{"formula": "TaNb3AsP3", "sg": "No. 8", "xc": "DFT-PBE", "electronic DOS in a window of about ±0.4 eV centered on the Fermi energy [states/eV per atom]": 0.248}
{"formula": "Pd3CuSn4", "sg": "No. 164", "case": "(10-10) slab, 10.7 Å film", "xc": "r²SCAN+D3(BJ)-ATM", "work function Φ [eV]": 4.36}
{"formula": "ScSi2TaO8", "sg": "I-4m2", "xc": "DFT (LDA)", "formation energy per atom [eV/atom]": -3.47}
{"formula": "InGaSe2", "sg": "No. 160", "case": "isolated sheet, 4 layers", "xc": "HSE03", "remark": "doubtful", "IP [eV]": 5.86}
{"formula": "BiSbSeTe2", "case": "isolated sheet", "xc": "DFT-PBEsol", "remark": "doubtful", "E_vac − E_CBM [eV]": 4.23}
{"formula": "ZnO", "case": "thin film exposing the (10-10) face, about 11 Å thick", "xc": "HSE06@PBE", "E_vac − E_CBM [eV]": 4.84}
{"formula": "TaHfSe4", "sg": "No. 187", "case": "Br atom occupying a Se lattice site (next to 3 Hf), 1 in 16", "xc": "PET-MAD-S 1.6 (machine-learned potential)", "remark": "doubtful: it includes the strain energy of another functional's geometry", "ΔE_sub [eV]": -0.61}
{"formula": "TaC", "case": "(110) film, about 10 Å thick, with V for the outermost Ta", "xc": "DFT-PBE", "electronic DOS in a window of about ±0.2 eV centered on the Fermi energy [states/eV per atom]": 0.444}
{"formula": "ZrTi2N3", "sg": "No. 164", "case": "(10-10) slab, 8.0 Å film", "xc": "r²SCAN+rVV10", "calculated band gap E_g [eV]": 0.00}
{"formula": "BiSbTe3", "case": "isolated sheet", "xc": "DFT-PBE", "IP [eV]": 5.21}
{"formula": "TaMo2", "sg": "Fmmm", "case": "(100) surface, 4.8 Å film", "xc": "RPBE", "electronic DOS in a window of about ±0.2 eV centered on the Fermi energy [states/eV per atom]": 1.509}
{"formula": "BiSb3SeTe5", "sg": "Cm", "case": "neutral Sb vacancy (site 3 of 3), 30-atom cell, from the pure elements", "xc": "PBE+D3(BJ)", "defect formation enthalpy ΔH_f [eV]": 1.76}
{"formula": "face-centered cubic Ru", "case": "(111) slab, 4.4 Å film", "xc": "DFT-r2SCAN", "electronic DOS in a window of about ±0.2 eV centered on the Fermi energy [states/eV per atom]": 1.351}
{"formula": "3R-MoTe2", "case": "isolated sheet, 3 layers", "xc": "DFT (LDA)", "calculated lowest direct bandgap [eV]": 1.075, "observed": "MoTe2 (P63/mmc): smallest direct gap 1.06 eV (roughly, as the A exciton's energy, at an unstated temperature, by spectroscopic ellipsometry, on exfoliated multilayer flakes)"}
{"formula": "Ir3Te5Se", "sg": "No. 8", "xc": "DFT-r2SCAN", "ρ [g/cc]": 10.18, "nearest-neighbor distance averaged over all atoms [Å]": 2.605, "lattice constant a [Å]": 19.81, "unit-cell edge length b [Å]": 3.987, "c [Å]": 5.346, "lattice parameter β (conventional cell) [°]": 91.39}
{"formula": "GaAlN2", "sg": "P3m1", "xc": "DFT (LDA)", "calculated largest gap near E_F [eV]": 2.599, "calculated HOMO-LUMO energy gap ΔE_HL [eV]": 2.599}